ordered CdS₀.₅Te₀.₅ in Cm, monoclinic (+3% isotropic strain within the (010) plane) was studied in r²SCAN, where its longest center-to-vertex distance in the Cd coordination polyhedron equals 2.896 angstrom and its strain perpendicular to the (010) plane equals -2.575 %.

Measurements on Ni0.5Pt0.5 (alloy, Fm-3m) find a saturation moment per atom of 0.22 μB (average moment per atom). CuAu-type NiPt was studied in AM05, where its magnetization M equals 0.5 μB/atom.